Simulation summary

In experiments on Ti2CS (P63/mmc), the longitudinal speed of sound is 8.2 km/s (hexagonal 211 MAX phase, ceramic, 300 K, ultrasonic echo-pulse), the transverse speed of sound is 5.2 km/s (hexagonal 211 MAX phase, ceramic, 300 K, ultrasonic echo-pulse) and the Debye temperature is 611 K (211 MAX phase, calorimetric). Ti2CS (P63/mmc) was studied in vdW-DF3-opt2, where its longitudinal speed of sound equals 8.93 km/s, its transverse speed of sound equals 5.45 km/s and its Debye temperature equals 774 K.

When VO (Fm-3m) is measured, the Debye temperature is 614 K. rock-salt vanadium monoxide was studied in r²SCAN, where its longitudinal speed of sound equals 7.47 km/s, its transverse speed of sound equals 4.16 km/s and its Debye temperature equals 616 K.